compound, symmetry, case, method, remark, result, experiment
14H-SiC, P3m1, -, DFT-r2SCAN, -, computed direct band gap 3.350 eV, "SiC (cubic, F-43m): smallest direct gap = 6.0 eV (300 K)"
Ta₂Ti₂CN, #6, -, rev-vdW-DF2, -, DOS within ~0.2 eV of E_F 0.499 states/eV per atom, -
Sc₂InGaO₆, #146, "[11̄00] axis strained by +3%, remaining dimensions unchanged", DFT-PBEsol, without LO-TO splitting, ω_max(Γ) 605 cm-1, -
NiPS3, C2/m, +0.5% biaxial strain in the (001) plane, PBE+D3(BJ), -, d_max from Ni to its first coordination shell 2.415 Å; strain perpendicular to the (001) plane -0.221 %, -
In2AlPAs2, I-4m2, on the lattice of In2GaPAs2, HSE06+D3(BJ), -, computed E_g 1.20 eV, -
Sr₂ZrHfO₆, #25, -, MACE-MPA-0 (machine-learned potential), -, cell volume per atom 14.6 A^3/atom, -
zinc-blende GaP, F-43m, -, DFT (LDA), -, cell volume per atom 19.6 A^3/atom, volume = 20.24 Å³/atom (diffraction)
Al₄PAs₂Sb, #6, "(010) biaxial strain, ε_∥ = -2.25%, ε_⊥ = 0", DFT-PBEsol, -, E_strained − E_unstrained 13.19 meV atom⁻¹; half-trace of the in-plane stress tensor (compression negative) -4.059 GPa, -
BaSr₂Nb₃O₉, #123, "(110) biaxial strain, ε_∥ = +2.4%, ε_⊥ = 0", DFT-r2SCAN, -, average nearest-neighbor distance 2.220 Å; shortest Ba–neighbor distance in the first coordination shell 2.865 Å; d_max from Ba to its first coordination shell 2.974 Å, -
TiFeCl₆, -, ultrathin sheet, revPBE, -, workfunction 5.72 eV, -
4H-silver, -, P63/mmc starting geometry, DFT-PBEsol, doubtful, ⟨v_F⟩ 13.54 10⁵ m/s, -
GaAlN2, R3m, +1% biaxial strain in the (0001) plane, DFT (LDA), -, lowest zone-center optical phonon frequency (negative if imaginary) 181.1 cm-1, -
Sc₂AgSnN₄, #187, -, SCAN, -, DOS within ~0.2 eV of E_F 0.270 states/eV per atom, -
Si, P63/mmc, -, LAK, doubtful, ⟨v_F⟩ 15.69 10⁵ m/s, -
Pb2TiSnO6, Pmm2, +1.5% biaxial strain in the (001) plane, DFT-PBEsol, -, computed direct band gap 2.083 eV, -
HfSeTe, -, "ultrathin sheet, +4.8% in-plane biaxial strain", SevenNet-0 (machine-learned potential), -, E_strained − E_unstrained 26.04 meV atom⁻¹; average in-plane stress (tensile positive) 1.847 N/m, -